Simulation summary

[r2SCAN+D3(BJ)] AgC2N3 [Cmcm]: electron effective mass = 0.42 m_e
[DFT-PBEsol] ScVMo4 [C2/m]: theoretical energy band gap = 0.00 eV
[DFT-r2SCAN] In2GaP2As [Immm], at a pressure of 10 GPa: reflectance at 589 nm = 42.87 %, index of refraction at 589 nm = 4.415, index of refraction at 193 nm = 1.040, k at 193 nm = 2.082
[DFT-HSE06] ZrFeSb [P6_3mc]: theoretical energy band gap = 0.00 eV
[DFT-HSE06] La2SiO5 [C2/c], +1.5% (001) biaxial strain: theoretical min. direct gap = 5.556 eV, directional harmonic mean hole mass ⟨1/mh*⟩⁻¹ = 1.977 m_e
[PBEsol+DMFT] Fe3Ir [P4/mmm], +1.2% (001) biaxial strain: maximum long-time d-shell magnetic moment in the paramagnetic phase = 2.285 Bohr magnetons, largest unscreened (instantaneous) d-shell local moment = 2.608 Bohr magnetons
[DFT-r2SCAN] B20 CoSi [P2_13]: average volume per atom = 10.5 A^3/atom
[DFT (LDA)] CoPt [P4/mmm], in the RuPt lattice: electronic DOS in a window of about ±0.2 eV centered on the Fermi energy = 1.194 states/eV per atom, average vF = 3.702 10⁵ m/s, spin polarisation of the electronic states near the Fermi level = -65.21 %, largest on-site spin moment = 1.864 Bohr magnetons; vs experiment: CoPt (P4/mmm): ordered moment = 1.7 μB (for Co, on a powder)
[DFT-PBEsol] MnFeCoNi [I-4m2]: electronic DOS in a window of about ±0.2 eV centered on the Fermi energy = 1.154 states/eV per atom, average vF = 2.533 10⁵ m/s, spin polarisation of the electronic states near the Fermi level = 37.54 %, modulus of rigidity (Hill average) = 136.6 GPa, Hill Young's modulus EH = 345.4 GPa, C11 = 335.8 GPa; vs experiment: MnFeCoNi (Fm-3m): shear modulus = 77 GPa (polycrystal)
[DFT-r2SCAN] PtAl5 [P-3m1], in the NiAl5 lattice: average nearest-neighbour interatomic distance = 2.675 Å, ⟨dNN⟩ (Pt site, 6-fold coordination) = 2.596 Å
[EAM (force field)] Ti5Al11 [P4mm], under uniaxial strain of +2.4% in the [110] direction: strain-induced change in total energy = 4.052 meV per atom, uniaxial stress σ (positive in tension) = 3.049 GPa
[DFT-PBEsol] cubic AgTaO3, in the KTaO3 lattice: C44 = 57.87 GPa, Poisson's ratio (Hill) = 0.307, longitudinal wave speed cL in a polycrystal = 5.966 km s⁻¹, isotropic aggregate VS = 3.150 km s⁻¹, ΘD (elastic) = 449.2 K
[DFT-r2SCAN] WCo7 [Fm-3m], -1% (001) biaxial strain: electronic DOS in a window of about ±0.2 eV centered on the Fermi energy = 0.855 states/eV per atom, spin polarisation of the electronic states near the Fermi level = -55.04 %, largest on-site spin moment = 2.130 Bohr magnetons, mL (most magnetic element) = 0.062 Bohr magnetons, strain-induced change in total energy = 1.345 meV per atom, average in-plane normal stress (+ tensile, − compressive) = -2.193 GPa
[DFT-PBEsol] Hf2O3 [C2/m], under uniaxial strain of -0.75% in the [010] direction: average volume per atom = 12.6 A^3/atom
[vdW-DF-cx] ordered Ta0.5Nb0.5W [Pmmm]: ΔEf = -0.07 eV per atom
[optB88-vdW] CsRhS2 [R3m]: B0 = 68 GPa